Computed values

r2SCAN predicts that CsCNS in Pnma has a volume of 26.6 Å³/atom. Measurements on it find a volume of 26.31 Å³/atom (diffraction).
PET-OMAD-S (machine-learned potential) gives In3PAs2 in Imm2 a volume of 27.3 Å³/atom.
rigid-ion Morse (force field) predicts that high-temperature clinoenstatite (MgSiO3) in C2/c has a volume of 11.0 Å³/atom. In experiments on MgSiO3 (Pbca), the volume is 10.41 Å³/atom (diffraction).
PBE predicts that ordered Sn$_{0.5}$Ge$_{0.5}$Se in Pm, no. 6 has a volume of 26.5 Å³/atom.
PBEsol gives zinc-blende AlP in F-43m a volume of 20.5 Å³/atom.
PBE gives SrPbTi$_{2}$O$_{6}$ in Fm$\bar{3}$m, no. 225 a volume of 12.4 Å³/atom.
r²SCAN+SOC gives SnPbSe$_{2}$ in P4/mmm, no. 123 a volume of 28.3 Å³/atom.
PET-OMat-S (machine-learned potential) gives CdIn$_{3}$ in P6$_{3}$/mmc, no. 194 a volume of 26.6 Å³/atom.
PBEsol predicts that ordered Sr$_{1.5}$Ca$_{1.5}$NbO$_{4}$ in Fmmm, no. 69 has a volume of 13.6 Å³/atom.
PBEsol gives ZrTa5Au2 in P-4m2 a volume of 17.8 Å³/atom.
r2SCAN gives zincblende CdTe a volume of 35.2 Å³/atom. When CdTe (F-43m) is measured, the volume is 34.01 Å³/atom (diffraction).
PBE gives ordered Sn$_{0.5}$Si$_{2.5}$C in Amm2, no. 38 a volume of 16.1 Å³/atom.
PBEsol gives InScZnO4 in R3m a volume of 12.5 Å³/atom.
LDA gives ordered ZrPtSi$_{0.5}$Ge$_{1.5}$ in Pmm2, no. 25 a volume of 16.5 Å³/atom.
PBE+D3(BJ) gives ordered InSb$_{0.75}$As$_{0.25}$ in P$\bar{4}$3m, no. 215 a volume of 33.6 Å³/atom.
SevenNet-0 (machine-learned potential) predicts that AlNb$_{2}$ in P6$_{3}$/mmc, no. 194 has a volume of 17.4 Å³/atom.
MACE-MPA-0 (machine-learned potential) predicts that GeO$_{2}$ in P1, no. 1 has a volume of 20.2 Å³/atom. In the lab, GeO2 (P42/mnm) shows a volume of 9.21 Å³/atom (diffraction).
PBE predicts that AlSb in F$\bar{4}$3m, no. 216 has a volume of 30.1 Å³/atom. As measured, it has a volume of 28.86 Å³/atom (diffraction).
SevenNet-0 (machine-learned potential) gives HgGaAlTe4 in C2 a volume of 33.6 Å³/atom.
r²SCAN+D3(BJ) predicts that B$_{4}$N$_{3}$P in R$\bar{3}$m, no. 166 has a volume of 11.1 Å³/atom.
LDA predicts that BiSb3Te6 in Cm has a volume of 31.4 Å³/atom.
PET-MAD-S 1.6 (machine-learned potential) gives ordered PtSn$_{0.5}$Si$_{0.5}$ in Pmn2$_{1}$, no. 31 a volume of 17.3 Å³/atom.
PET-OMAD-S (machine-learned potential) gives BaPtSi$_{3}$ in I4mm, no. 107 a volume of 19.2 Å³/atom.
PBE gives zincblende HgSe a volume of 30.7 Å³/atom. Experiment gives it a volume of 28.15 Å³/atom (diffraction).
PBEsol gives RuCuAl$_{4}$ in I422, no. 97 a volume of 15.1 Å³/atom.
PBE predicts that ordered Cd$_{0.25}$Mg$_{0.25}$Hg$_{0.5}$S$_{0.25}$Te$_{0.75}$ in Pm, no. 6 has a volume of 33.3 Å³/atom.
PBE predicts that ordered Mg$_{0.5}$Zn$_{1.5}$SnS$_{1.5}$Se$_{1.5}$ in P31m, no. 157 has a volume of 26.1 Å³/atom.
MACE-MPA-0 (machine-learned potential) gives SrSbBi in P4/nmm, no. 129 a volume of 36.4 Å³/atom.
LDA predicts that Ta3NbO10 in Cm has a volume of 13.5 Å³/atom.
PET-OMat-S (machine-learned potential) predicts that Pb4Si5Ge3 in P3m1 has a volume of 28.1 Å³/atom.
PBE gives ordered GaAs$_{0.5}$Sb$_{0.5}$ in Pmc2$_{1}$, no. 26 a volume of 26.8 Å³/atom.
PBEsol predicts that ordered Al$_{0.25}$Ga$_{0.75}$N in P$\bar{4}$3m, no. 215 has a volume of 11.1 Å³/atom.